First-principles data

Formula	Space group	Case	lab value	Theory	Remark	Result
CdPbSSe	Pmm2, no. 25	-	-	PBE	-	density ρ 6.524 g/cm³; average distance from each atom to its closest neighbor 2.743 Å; lattice parameter a 4.318 Å; b 5.747 Å; c 4.417 Å; avg. NN distance at the Cd site (2 neighbors) 2.567 Å
zinc-blende GaBi	F-43m	-0.8% uniaxial strain along [001]	-	r2SCAN	-	density ρ 7.236 g/cm³; average distance from each atom to its closest neighbor 2.749 Å; shortest Bi nearest-neighbour distance 2.749 Å; maximum first-shell bond length around bismuth 2.749 Å; mean ε_trans 0.271 %
HgS2Zn	P3m1, no. 156	-	-	PBE	-	density ρ 5.850 g/cm³; average distance from each atom to its closest neighbor 2.419 Å; lattice parameter a 4.021 Å; c 6.690 Å; avg. NN distance at the Hg site (4 neighbors) 2.560 Å
Cl6NbRb2	Fm-3m, no. 225	-	a = 10.046 Å (K2PtCl6 type)	PBEsol	-	density ρ 3.230 g/cm³; average distance from each atom to its closest neighbor 2.647 Å; lattice parameter a 9.933 Å; avg. NN distance at the Nb site (6 neighbors) 2.400 Å
BaBiNaO6Zr	F-43m, no. 216	(001) in-plane biaxial strain of +2.4%	-	PBE	-	density ρ 6.032 g/cm³; average distance from each atom to its closest neighbor 2.278 Å; shortest Ba nearest-neighbour distance 2.987 Å; maximum first-shell bond length around barium 3.037 Å; εzz (z normal to the (001) plane) -1.002 %
C4Mo3Ta	Cmmm, no. 65	-	-	PBE	-	density ρ 10.09 g/cm³; average distance from each atom to its closest neighbor 2.196 Å; lattice parameter a 6.203 Å; b 8.803 Å; c 3.116 Å; avg. NN distance at the Mo site (6 neighbors) 2.197 Å
ScGa3N4	Pm-3m	+1% biaxial strain in the (110) plane	-	PBEsol	-	density ρ 6.347 g/cm³; average distance from each atom to its closest neighbor 2.159 Å; shortest Sc nearest-neighbour distance 2.159 Å; maximum first-shell bond length around scandium 2.175 Å; εzz (z normal to the (110) plane) -0.502 %
Na2MoSe4	P-62m	-	-	PBE	-	density ρ 4.588 g/cm³; average distance from each atom to its closest neighbor 2.664 Å; lattice parameter a 12.94 Å; c 3.428 Å; avg. NN distance at the Mo site (6 neighbors) 2.531 Å
Hg2S3SeZn2	R3m, no. 160	-	-	PBE	-	density ρ 6.055 g/cm³; average distance from each atom to its closest neighbor 2.429 Å; lattice parameter a 4.085 Å; c 40.26 Å; avg. NN distance at the Zn site (4 neighbors) 2.441 Å
Pb2ZrTiO6	P4/mmm	-	-	PBE	-	density ρ 7.953 g/cm³; average distance from each atom to its closest neighbor 2.173 Å; lattice parameter a 5.747 Å; c 4.106 Å; avg. NN distance at the Pb site (12 neighbors) 2.884 Å
CoFePt	P3m1, no. 156	-	-	PBEsol	-	density ρ 13.63 g/cm³; average distance from each atom to its closest neighbor 2.491 Å; lattice parameter a 2.650 Å; c 6.206 Å; avg. NN distance at the Fe site (12 neighbors) 2.590 Å
MgS4Zn3	Pm, no. 6	-	-	PBEsol	-	density ρ 3.607 g/cm³; average distance from each atom to its closest neighbor 2.332 Å; lattice parameter a 6.281 Å; b 3.835 Å; c 6.664 Å; β (conventional cell) 90.04 deg
CuBiSe2	P3m1	-	-	PBEsol	-	density ρ 6.862 g/cm³; average distance from each atom to its closest neighbor 2.506 Å; lattice parameter a 4.055 Å; c 7.316 Å; mean radius of the first coordination shell around the selenium site 2.384 Å
CrN2Ru	P3m1, no. 156	-	-	PBE	-	density ρ 6.846 g/cm³; average distance from each atom to its closest neighbor 1.897 Å; lattice parameter a 3.011 Å; c 5.592 Å; avg. NN distance at the Cr site (4 neighbors) 1.857 Å
manganese monoselenide	P63/mmc, no. 194	-	MnSe (cubic, Fm-3m): density = 5.45 g/cm³ (298 K)	PBEsol	not the ground state	density ρ 6.440 g/cm³; average distance from each atom to its closest neighbor 2.589 Å; lattice parameter a 3.761 Å; c 5.636 Å; avg. NN distance at the Mn site (6 neighbors) 2.589 Å
CHf3N2	C2/m, no. 12	44% unlike-species pairs, C2/m ordering	-	r2SCAN	-	density ρ 13.48 g/cm³; average distance from each atom to its closest neighbor 2.258 Å; lattice parameter a 16.73 Å; b 3.219 Å; c 5.585 Å; β (conventional cell) 109.5 deg
B2 cobalt monoaluminide	-	(001) in-plane biaxial strain of +2%	unstrained CoAl (B2, Pm-3m): density = 6.14 g/cm³ (from lattice parameters)	PBE	-	density ρ 6.005 g/cm³; average distance from each atom to its closest neighbor 2.490 Å; shortest Co nearest-neighbour distance 2.490 Å; maximum first-shell bond length around cobalt 2.490 Å; εzz (z normal to the (001) plane) -1.450 %
BrClK2O6	Cm, no. 8	-	-	PBEsol	-	density ρ 2.924 g/cm³; average distance from each atom to its closest neighbor 1.837 Å; lattice parameter a 6.507 Å; b 5.836 Å; c 8.756 Å; β (conventional cell) 98.54 deg
NaInBr4	P3m1	-	-	PBE+D3(BJ)	-	density ρ 4.587 g/cm³; average distance from each atom to its closest neighbor 2.876 Å; lattice parameter a 4.153 Å; c 11.09 Å; avg. NN distance at the Na site (6 neighbors) 2.920 Å
yavapaiite-type BaO8P2Sn	-	-	density = 4.369 g/cm³ (single crystal, 298 K, X-ray density, single-crystal X-ray diffraction), a = 8.214, b = 5.246, c = 7.894 Å (single crystal, single-crystal X-ray diffraction, on the paper's own axes)	PBEsol	-	density ρ 4.341 g/cm³; average distance from each atom to its closest neighbor 1.684 Å; lattice parameter a 8.221 Å; b 5.265 Å; c 7.909 Å; β (conventional cell) 94.57 deg
NbP2Ta	Imm2, no. 44	-	-	PBEsol	-	density ρ 9.002 g/cm³; average distance from each atom to its closest neighbor 2.514 Å
NiW2	Fm-3m, no. 225	-	-	PBEsol	-	density ρ 15.18 g/cm³; average distance from each atom to its closest neighbor 2.474 Å; lattice parameter a 5.713 Å; avg. NN distance at the W site (4 neighbors) 2.474 Å
AlFeO6Y2	Fm-3m, no. 225	-	-	PBE	-	density ρ 5.735 g/cm³; average distance from each atom to its closest neighbor 2.007 Å; lattice parameter a 7.447 Å; avg. NN distance at the Y site (12 neighbors) 2.633 Å
Nb3Rh	Pm-3n, no. 223	(001) in-plane biaxial strain of +1.6%	-	PBEsol	-	density ρ 9.312 g/cm³; average distance from each atom to its closest neighbor 2.639 Å; shortest Nb nearest-neighbour distance 2.530 Å; maximum first-shell bond length around niobium 3.164 Å; εzz (z normal to the (001) plane) -0.901 %
C2NbSi	Pm, no. 6	-	-	r2SCAN	-	density ρ 4.906 g/cm³; average distance from each atom to its closest neighbor 1.941 Å; lattice parameter a 5.669 Å; b 3.204 Å; c 13.51 Å; β (conventional cell) 91.12 deg
cubic perovskite caesium cadmium fluoride	-	(001) in-plane biaxial strain of +1%	unstrained CsCdF3 (perovskite (cubic), Pm-3m): density = 5.639 g/cm³ (298 K, X-ray)	r2SCAN	-	density ρ 5.483 g/cm³; average distance from each atom to its closest neighbor 2.433 Å; shortest Cd nearest-neighbour distance 2.228 Å; maximum first-shell bond length around cadmium 2.266 Å; εzz (z normal to the (001) plane) -0.688 %
CaCu5	F-43m, no. 216	-	-	PBE	-	density ρ 6.714 g/cm³; average distance from each atom to its closest neighbor 2.631 Å; lattice parameter a 7.074 Å; mean radius of the first coordination shell around the copper site 2.686 Å
α-ZrSi	Pnma	-	density = 5.56 g/cm³ (B27 orthorhombic), a = 6.968, b = 3.778, c = 5.291 Å (diffraction, on the paper's own axes)	PBE	-	density ρ 5.577 g/cm³; average distance from each atom to its closest neighbor 2.609 Å; lattice parameter a 7.018 Å; b 3.804 Å; c 5.323 Å; avg. NN distance at the Zr site (7 neighbors) 2.794 Å
wurtzite HgS	P63mc	-	HgS (cinnabar, P3121): density = 8.2 g/cm³	PBEsol	-	density ρ 7.564 g/cm³; average distance from each atom to its closest neighbor 2.547 Å; lattice parameter a 4.167 Å; c 6.795 Å; avg. NN distance at the S site (4 neighbors) 2.550 Å
BiNaO6Ru2	R3, no. 146	-	-	PBE	-	density ρ 7.325 g/cm³; average distance from each atom to its closest neighbor 2.068 Å; lattice parameter a 5.561 Å; c 13.46 Å; minimum nearest-neighbour distance for Ru 1.987 Å
BaO6SrZr2	Fm-3m, no. 225	(001) in-plane biaxial strain of -1.6%	-	LDA	-	density ρ 6.096 g/cm³; average distance from each atom to its closest neighbor 2.208 Å; shortest Ba nearest-neighbour distance 2.871 Å; maximum first-shell bond length around barium 2.906 Å; εzz (z normal to the (001) plane) 0.787 %
BaO6SnSrZr	P4/nmm, no. 129	-	-	PBEsol	-	density ρ 6.268 g/cm³; average distance from each atom to its closest neighbor 2.223 Å; lattice parameter a 5.854 Å; c 8.209 Å